Simulation summary

CdHg2ZnS4 in Amm2, biaxial ε∥ = +1.5%, (100) plane by DFT-PBEsol => energy relative to the unstrained cell 3.073 meV/atom, mean in-plane stress, positive in tension 1.484 GPa
TiSiO4 in P-6m2, +1% strain applied along the [1-100] axis by DFT (LDA) (remark: doubtful) => hole mass (harmonic mean over directions) 1.690 m_e
WRuO4 in Cmmm, -1.5% biaxial strain in the (100) plane by DFT-PBEsol => volume 10.4 Å³ per atom
WReS2Se2 in P3m1 by r2SCAN+rVV10 => density of states within about 0.2 eV of the Fermi level 0.598 states/eV per atom
Hf2TiCN2 in P-3m1, with the lattice vectors of Hf2ZrCN2 by TPSS => density of states within about 0.2 eV of the Fermi level 0.368 states/eV per atom
La5Co3Al2 in I213 by DFT-PBE => energy of formation -0.26 eV per atom
Ag2CuSn in P21/m, biaxial ε∥ = +3%, (100) plane by LAK => density of states at the Fermi level 0.266 states/eV per atom
ordered In0.75Ga0.25Sb in Cm by PET-OMat-S (machine-learned potential) => shear modulus (Hill average) 18.04 GPa, Young's modulus (Hill average) 46.53 GPa, Poisson's ratio (Hill average) 0.289, Vickers hardness (empirical estimate) 2.724 GPa, longitudinal speed of sound in a polycrystal 3.370 km/s, transverse speed of sound in a polycrystal 1.834 km/s
Cs2Sn2Cl3Br3 in P-4m2 by PBEsol+D3 => hole mass (harmonic mean over directions) 0.039 m_e
PbTiI6 in R3 by vdW-DF2 => calculated smallest direct gap 0.765 eV
ilmenite-type MgGeO3 in R-3 by r2SCAN+D3(BJ) => shear modulus (Hill average) 110.8 GPa, Young's modulus (Hill average) 279.1 GPa, elastic constant C11 390.0 GPa, elastic constant C12 147.7 GPa, elastic constant C13 90.34 GPa
SrAl2PbO6 in P4/mmm, pressure: 6 GPa by DFT (r2SCAN) => lattice constant a 3.746 Å, lattice constant c 7.384 Å, density 7.129 g/cm³, mean distance to the nearest neighbour 2.009 Å, shortest distance from Pb to its first shell of neighbours 2.569 Å, longest distance from Pb to its first shell of neighbours 2.649 Å
W2SSeTe2 in P3m1 by DFT (LDA) => hole mass (harmonic mean over directions) 0.832 m_e
rutile-type VF2, biaxial ε∥ = -0.5%, (001) plane by MACE-MPA-0 (machine-learned potential) => volume 12.9 Å³ per atom [experimental value: unstrained VF2 (P42/mnm): volume = 12.44 Å³/atom (diffraction)]
CoNiF4 in Cmmm, biaxial ε∥ = +1.2%, (001) plane by LDA+U (remark: doubtful: the cell isn't fully relaxed) => calculated band gap 0.00 eV
SbGa2AlP4 in P-4m2 by BLYP => density of states at the Fermi level 0.140 states/eV per atom